monoclinic Na₂Fe₅O₇ (C2) by r²SCAN => maximum on-site magnetic moment 3.48 μ_B, net magnetization 0.00 T, E(lowest non-FM order) − E(FM) -184 meV per magnetic atom
KInTe2 (I4/mcm) by r2SCAN+rVV10 => ρ 5.01 g/cm^3, decomposition energy (negative if stable) -98 meV/atom, atomisation energy per atom 3.03 eV atom⁻¹
triclinic RbAu₂Br₇ (P1̄) by r2SCAN+rVV10 => total magnetic moment per atom 0.00 Bohr magnetons per atom
hexagonal CaBi₃ (P6₃/mmc) by r²SCAN => total magnetic moment per atom 0.00 Bohr magnetons per atom
orthorhombic LiFeN (Pmma) by r²SCAN => ΔHf -0.20 eV atom⁻¹
tetragonal SrCo₂Ge₂ (I4/mmm) by PBE => volume 17.8 Å^3/atom
orthorhombic GdFe₆Al₆ (Immm) by r²SCAN => ρ 5.86 g/cm^3, decomposition energy (negative if stable) 3 meV/atom, atomisation energy per atom 4.44 eV atom⁻¹, DOS at the Fermi level 0.45 per eV per atom
monoclinic TiO₂ (C2/m) by r²SCAN => ΔHf -3.26 eV atom⁻¹; vs measured: TiO2 (rutile, P42/mnm): formation enthalpy -945 kJ/mol (298 K)
orthorhombic ScMn₉Si₆ (Amm2) by r²SCAN => maximum on-site magnetic moment 3.44 μ_B, net magnetization 1.34 T, magnitude of the spin polarisation P at the Fermi energy 16 %, E(lowest non-FM order) − E(FM) 18 meV per magnetic atom
Ni5V2O8F4 (P-1), element: Ni by a learned potential, harmonic, on a structure that the potential relaxed and DFT didn't => lowest zone-center optical phonon frequency (MLIP, imaginary shown as negative) 131 cm⁻¹, ML-potential frequency of the top Gamma-point phonon excluding the LO shift 850 cm⁻¹, MLIP-predicted frequency of the softest cell-doubling mode (negative for an unstable mode) 54 cm⁻¹, largest imaginary phonon frequency from a machine-learning potential (given as negative, 0 if none) 0 cm⁻¹, maximum phonon frequency (machine-learning potential) 897 cm⁻¹, MLIP-predicted mean phonon wavenumber 367 cm⁻¹
tetragonal Pt₂MnAl (I4/mmm) by r²SCAN => ΔHf -0.91 eV atom⁻¹
cubic LaCoO3 (Pm-3m) by PBE => volume 11.2 Å^3/atom; vs measured: volume 11.15 Å³/atom (diffraction)